Calculated properties

HSE06 hybrid DFT run on Rb3RhF6 in Fm-3m, no. 225 finished: calculated minimum vertical gap between the valence and conduction bands = 4.79 eV
HSE06 hybrid DFT run on BaCdPF in P4/nmm, no. 129 finished: calculated energy gap = 1.86 eV
r2SCAN meta-GGA run on Sb3AsO6 in P1, no. 1 finished: ε∞ = 4.44
HSE06 hybrid DFT run on PtSiS in P213, no. 198 finished: calculated minimum vertical gap between the valence and conduction bands = 2.21 eV
r2SCAN meta-GGA run on MgNi2Ga in Fm-3m finished: energy width of the hyperbolic regime = 0.00 eV, chroma = 19, CIE L* = 75, CIELAB red–green component = -1, CIELAB b* = 19, smallest principal value of ħω_p = 6.72 eV
HSE06 hybrid DFT run on CsClF4 in Cmmm, no. 65 finished: calculated energy gap = 5.85 eV
r²SCAN+rVV10 run on CsInTe2 in I-4m2, no. 119 finished: crystal density = 5.29 g cm⁻³, signed distance to the hull of all other phases (positive above) = 42 meV per atom, E_coh per atom = 2.99 eV per atom
r²SCAN+rVV10 run on ThCN in C2/m finished: formation energy per atom = -1.16 eV per atom
DFT (PBEsol) run on cubic perovskite barium zirconate (remark: without LO-TO splitting) finished: highest optical phonon frequency at Γ = 502 1/cm; vs measured: highest zone-centre phonon 516 cm⁻¹ (cubic perovskite, single crystal, infrared reflectivity with Kramers-Kronig analysis)
r2SCAN meta-GGA run on tetratin triphosphide in R-3m, no. 166 finished: avg. screening shift (Sn 3d5/2) = 0.24 eV
r²SCAN+rVV10 run on Zr2HS3Cl3 in Cm, no. 8 finished: crystal density = 3.00 g cm⁻³, E_coh per atom = 4.68 eV per atom
HSE06 hybrid DFT run on CaAl2Te4 in P4/nbm, no. 125 finished: calculated minimum vertical gap between the valence and conduction bands = 2.03 eV
r2SCAN meta-GGA run on TiRuRhIn in R-3m, no. 166, temperature: 300, doping: 20 finished: complexity factor (n-type, 10²⁰ carriers/cm³, 300 K) = 4.8, complexity factor (p-type, 10²⁰ carriers/cm³, 300 K) = 3.3, dual-sign Seebeck coefficient at 300 K = 0 μV/K
r²SCAN, of the electrons alone, at long wavelengths run on Ag4CuI4Br in I-4 finished: refr. index = 2.205, birefringence magnitude = 0.014
HSE06 hybrid DFT run on CaSnGeO5 in C2/c, no. 15 finished: calculated energy gap = 4.53 eV
r2SCAN meta-GGA run on Zn3FeO4 in I-42m, no. 121 finished: maximum on-site magnetic moment = 3.33 Bohr magnetons, magnetization = 0.00 T, energy by which FM order is favored over the best competing order = -1 meV per magnetic atom